First-principles data

DFT (PBEsol) gives Ga2Al2GeO8 (C2/m) (+0.5% uniaxial strain along [010]) a hole effective mass (harmonic mean over directions) of 2.803 m₀, a strain energy of 0.316 meV/atom and a σ (uniaxial, tension positive) of 1.597 GPa.

DFT (PBE) predicts that ordered Ga₀.₇₅Al₀.₂₅ (I4/mmm) (at 8 GPa) has a volume per atom of 16.4 A^3/atom.

DFT-LDA predicts that CrSb (Cmcm) (remark: doubtful: it includes the strain energy of another functional's geometry) has a ΔE (vs. P63/mmc phase) of -0.02 meV/atom.

DFT (PBE) predicts that infinite-layer CaCoO₂ (P4/mmm) (-1% uniaxial strain along [100]) has an average DOS within approximately ±0.2 eV of the Fermi level of 0.765 states/eV per atom, an average Fermi velocity of 2.692 10⁵ m/s, a spin polarization P close to the Fermi level of -73.61 %, a maximum spin magnetic moment on a single atom of 1.666 μ_B, a strain energy of 0.704 meV/atom and a σ (uniaxial, tension positive) of -1.599 GPa.

DFT (PBEsol) predicts that Sr₂BiNbO₆ (Amm2) (remark: doubtful) has a m_e* of 2.83 m₀.

PET-OMAD-S (machine-learned potential) gives a 2D form of NiPS₃ (+1.5% biaxial strain in its plane) (remark: without LO-TO splitting) a highest Γ-point phonon frequency of 511 1/cm.

DFT (PBEsol) gives Ti₂CrN₃ (P-3m1) (+6.75% shear strain between [1-100] and [0001]) a net spin moment of 0.33 μB per atom.

r2SCAN meta-GGA predicts that ordered Ta₀.₇₅Nb₀.₂₅N (C2) (+2.25% shear strain between [010] and [100]) (remark: doubtful) has a m_e* of 0.54 m₀.

revPBE predicts that TaMoCo₆ (P-6m2) (-2.25% biaxial strain in the (0001) plane) has an average DOS within approximately ±0.2 eV of the Fermi level of 0.968 states/eV per atom.

rev-vdW-DF2 predicts that HfPtS₄ (P2/m) has a calculated VBM–CBM gap of 0.66 eV.

DFT (PBEsol) predicts that Ni2In-type FeNiGe (remark: not the ground state) has a ΔH_f of -0.21 eV per atom.

r2SCAN+rVV10 predicts that ordered VTa₀.₅Nb₀.₅O₄ (Pm) (spins ferromagnetic) has an average DOS within approximately ±0.4 eV of the Fermi level of 0.368 states/eV per atom, a spin polarization P close to the Fermi level of 70.16 % and a maximum spin magnetic moment on a single atom of 1.667 μ_B.

vdW-DF-C09 predicts that 1T-HfSe2 (P-3m1) has a lowest zone-center optical phonon frequency (negative if imaginary) of 96.24 1/cm.

PET-OMat-S (machine-learned potential) predicts that Hf₃Nb₂N₅ (R-3m) (+0.5% uniaxial strain along [1-100]) has a strain energy of 0.272 meV/atom and a σ (uniaxial, tension positive) of 1.409 GPa.

PBE+D3(BJ) predicts that ordered W₀.₇₅Mo₀.₂₅S₂ (P-6m2) (-1.5% biaxial strain in the (0001) plane) has a lowest zone-center optical phonon frequency (negative if imaginary) of 21.21 1/cm and an ε_∞ (isotropic average) of 11.82.

MEAM (force field) predicts that Pd (Fd-3m) has an incompressibility of 160 GPa. As measured, Pd (Fm-3m) has a bulk modulus of 181 GPa.